First-principles data

PBE run on Li2AuAgSn2 (P-6m2) (remark: doubtful: it includes the strain energy of another functional's geometry) finished: E_form = -0.26 eV/atom
PET-OMAD-S (machine-learned potential) run on CdSeO3 (Pnma) finished: volume per atom = 13.5 Å^3/atom; vs expt.: volume = 13.43 Å³/atom (298 K, diffraction)